DFT results

crystal; symmetry; system; method; remark; result; lab value
HfGeN₂O; Cm; point defect S(N) (next to 2 Ge and 1 Hf), substituted fraction x = 1/14; r2SCAN; -; "theoretical width of the largest electronic gap close to E_F 2.142 eV; theoretical energy of the lowest unoccupied state relative to the highest occupied state 0.000 eV"; -
CsB₃H₃; Fm-3m; -; PBEsol; -; "theoretical width of the largest electronic gap close to E_F 4.115 eV; theoretical energy of the lowest unoccupied state relative to the highest occupied state 4.115 eV"; -
Zn₂HfO₄; Imma; point defect Sb(Zn) (4-fold site), substituted fraction x = 1/8; BEEF-vdW; -; "theoretical width of the largest electronic gap close to E_F 1.371 eV; theoretical energy of the lowest unoccupied state relative to the highest occupied state 0.000 eV"; -
AgInTe2; I-42d; Al substituting for In, 25% Al; SCAN0; -; "theoretical width of the largest electronic gap close to E_F 1.990 eV; theoretical energy of the lowest unoccupied state relative to the highest occupied state 1.990 eV"; undoped AgInTe2 (I-42d): band gap = 0.96 eV
Mg₇NiO₈; P4/mmm; point defect V(Mg) (q = 0) (site 1 of 4), cell size N_atoms = 32; HSE06; doubtful: a hybrid seldom loses a moment, so this one has probably kept a false state from its start; "theoretical width of the largest electronic gap close to E_F 3.414 eV; theoretical energy of the lowest unoccupied state relative to the highest occupied state 0.000 eV; total spin moment per cell 0.000 μB; maximum atom-resolved spin moment 0.005 μB"; -
Rb₂BaO₂; C2/m; point defect Na(Ba), substituted fraction x = 1/7; HISS; -; "theoretical width of the largest electronic gap close to E_F 0.773 eV; theoretical energy of the lowest unoccupied state relative to the highest occupied state 0.162 eV; total spin moment per cell 1 μB; maximum atom-resolved spin moment 0.348 μB"; -
SnGeBi₂Te₅; R3m; point defect Cu(Sn), substituted fraction x = 1/4; HSE06; -; "theoretical width of the largest electronic gap close to E_F 0.477 eV; theoretical energy of the lowest unoccupied state relative to the highest occupied state 0.000 eV"; -
ZnHfN₂; I-42d; point defect V(N) (q = 0), cell size N_atoms = 32; PBEsol; -; "theoretical width of the largest electronic gap close to E_F 1.188 eV; theoretical energy of the lowest unoccupied state relative to the highest occupied state 0.000 eV"; -
AlB₃P₄; R3m; -; GFN1-xTB (tight binding); -; "theoretical width of the largest electronic gap close to E_F 0.420 eV; theoretical energy of the lowest unoccupied state relative to the highest occupied state 0.420 eV"; -
wolframite-type ScTaO₄; P2/c; point defect Lu(Sc), substituted fraction x = 1/4; r2SCAN+D3(BJ)-ATM; -; "theoretical width of the largest electronic gap close to E_F 4.671 eV; theoretical energy of the lowest unoccupied state relative to the highest occupied state 4.671 eV"; -
Cd₅ZnS₃Se₃; Pm; point defect V(Cd) (q = 0) (site 1 of 5), cell size N_atoms = 24; PBEsol; -; "theoretical width of the largest electronic gap close to E_F 0.931 eV; theoretical energy of the lowest unoccupied state relative to the highest occupied state 0.000 eV"; -
Ga₃PAs₂; P3m1; point defect Te(P) (site 2 of 2), 16.7% Te-doped; PBEsol; -; "theoretical width of the largest electronic gap close to E_F 0.493 eV; theoretical energy of the lowest unoccupied state relative to the highest occupied state 0.000 eV"; -
WMo3Se7Te; Pm; neutral W-on-Mo antisite (next to 6 Se), 24-atom cell; rev-vdW-DF2; -; "theoretical width of the largest electronic gap close to E_F 0.823 eV; theoretical energy of the lowest unoccupied state relative to the highest occupied state 0.823 eV"; -
KCuH₂; C2/m; point defect V(K) (q = 0), cell size N_atoms = 32; HSE06; -; "theoretical width of the largest electronic gap close to E_F 2.082 eV; theoretical energy of the lowest unoccupied state relative to the highest occupied state 0.000 eV"; -
AgBSe₂; P1; point defect Br(Se) (site 2 of 4), substituted fraction x = 1/16; HSE06; -; "theoretical width of the largest electronic gap close to E_F 1.077 eV; theoretical energy of the lowest unoccupied state relative to the highest occupied state 0.000 eV"; -
cubic CaSiO₃ perovskite; -; point defect W(Ca), substituted fraction x = 1/8; r2SCAN; -; theoretical width of the largest electronic gap close to E_F 2.686 eV; -
tetragonal WO₃; P4/ncc; point defect Mg(W), substituted fraction x = 1/8; DD-RSH-CAM; doubtful: the cells may differ in a second way, such as a distortion that only some of them made, so their differences needn't come from the stated change; theoretical width of the largest electronic gap close to E_F 1.683 eV; undoped WO3 (phase not stated): band gap = 2.7 eV (indirect, approximate)
Sr₃Ti₂SnO₉; P-3m1; point defect Hf(Ti), substituted fraction x = 1/4; LDA; -; "theoretical width of the largest electronic gap close to E_F 2.461 eV; theoretical energy of the lowest unoccupied state relative to the highest occupied state 2.461 eV"; -
Ga6PAs3Sb2; C222; neutral O interstitial, 24-atom cell; PBE0-1/3; -; "theoretical width of the largest electronic gap close to E_F 2.074 eV; theoretical energy of the lowest unoccupied state relative to the highest occupied state 2.074 eV"; -
ordered InAs₀.₇₅Sb₀.₂₅; I-42m; -; HSE06; -; "theoretical width of the largest electronic gap close to E_F 0.227 eV; theoretical energy of the lowest unoccupied state relative to the highest occupied state 0.227 eV"; -
MgZn6O7; Cm; Al substituting for Zn (site 3 of 6), 1 in 18; HSE06; -; "theoretical width of the largest electronic gap close to E_F 2.565 eV; theoretical energy of the lowest unoccupied state relative to the highest occupied state 0.000 eV"; -
In₅As₃S₃; Pm; -; HLE17; -; "theoretical width of the largest electronic gap close to E_F 0.663 eV; theoretical energy of the lowest unoccupied state relative to the highest occupied state 0.663 eV"; -
ordered Cs₀.₆Li₀.₄Br; Imm2; point defect V(Cs) (q = 0) (site 2 of 2), cell size N_atoms = 30; r2SCAN+D4; doubtful: the moment doesn't fit the electron count, so bands are partly filled on this k-mesh; "theoretical width of the largest electronic gap close to E_F 5.208 eV; theoretical energy of the lowest unoccupied state relative to the highest occupied state 0.000 eV"; -
CdZn₇S₆Se₂; P1; point defect Te(Se) (next to 4 Zn), substituted fraction x = 1/4; LDA; -; "theoretical width of the largest electronic gap close to E_F 1.067 eV; theoretical energy of the lowest unoccupied state relative to the highest occupied state 1.067 eV"; -
Sr₂ZnNSb; P2₁/m; point defect Sb(Zn) (q = 0), cell size N_atoms = 30; PBEsol0; -; "theoretical width of the largest electronic gap close to E_F 1.066 eV; theoretical energy of the lowest unoccupied state relative to the highest occupied state 1.066 eV; total spin moment per cell 1 μB; maximum atom-resolved spin moment 0.163 μB"; -
Ti₃SiO₈; Cm; point defect V(Ti) (q = 0) (5-fold site), cell size N_atoms = 36; HSE06; doubtful; theoretical width of the largest electronic gap close to E_F 2.090 eV; -
Ba₃YSb₃; C2/c; -; HSE06; -; "theoretical width of the largest electronic gap close to E_F 0.749 eV; theoretical energy of the lowest unoccupied state relative to the highest occupied state 0.749 eV"; -
scheelite-type BaMoO4; I41/a; Li substituting for Mo, 1 in 8; r2SCAN; -; "theoretical width of the largest electronic gap close to E_F 1.976 eV; theoretical energy of the lowest unoccupied state relative to the highest occupied state 0.000 eV"; undoped BaMoO4 (scheelite, I41/a): optical gap = 4.47 eV (powder, ball-milled 30 min at 850 rpm, crystallite size 27 nm, UV-Vis absorption)
Mg₂Zn₅Te₇; Imm2; -; DSH; -; "theoretical width of the largest electronic gap close to E_F 2.786 eV; theoretical energy of the lowest unoccupied state relative to the highest occupied state 2.786 eV"; -
Cu₂HgSnS₂Se₂; C2; -; r2SCANh; -; "theoretical width of the largest electronic gap close to E_F 0.391 eV; theoretical energy of the lowest unoccupied state relative to the highest occupied state 0.391 eV"; -
KBr₃; R-3m; point defect V(K) (q = 0), cell size N_atoms = 32; HSE06; -; "theoretical width of the largest electronic gap close to E_F 3.014 eV; theoretical energy of the lowest unoccupied state relative to the highest occupied state 0.000 eV; total spin moment per cell 1 μB; maximum atom-resolved spin moment 0.050 μB"; -
Be2SeTe; P-4m2; S substituting for Se, 1 in 16; LC-ωPBE; -; "theoretical width of the largest electronic gap close to E_F 6.884 eV; theoretical energy of the lowest unoccupied state relative to the highest occupied state 6.884 eV"; -